DFT results

compound & symmetry & theory & result & measured \\
\hline
1T-NbTe₂ & - & rVV10 & density of states within about 0.2 eV of the Fermi level 0.708 states/eV per atom; mean Fermi velocity 4.148 10⁵ m/s & - \\
rock-salt ZnO & Fm-3m & GGA-PBEsol & volume 9.7 Å³/atom & ZnO (P63mc): volume 11.90 Å³/atom (293 K, diffraction) \\
trigonal Ca₄Au₄AsPBi₂ & P3m1 & r2SCAN meta-GGA & density 8.410 g/cm³; mean distance to the nearest neighbour 2.838 Å; lattice constant a 4.571 Å; lattice constant c 16.07 Å; mean distance from the Ca site to its first shell of neighbours 3.349 Å & - \\
tetragonal CsO₂ & - & LAK & theoretical band gap 0.00 eV & - \\